Computed values

We ran LDA on Zn2SSe [P3m1, #156] and found that its V/N is 20.2 Å^3/atom.
When TiSc2SrO6 [R32, #155] is calculated with PBEsol, the V/N is 12.4 Å^3/atom.
We ran PBEsol on NbSi3C4 [P3m1, #156] and found that its V/N is 11.3 Å^3/atom.
We ran PBEsol on CuNaSe [P4/nmm, #129] and found that its V/N is 18.4 Å^3/atom. Experiment gives it a volume of 19.11 Å³/atom (diffraction).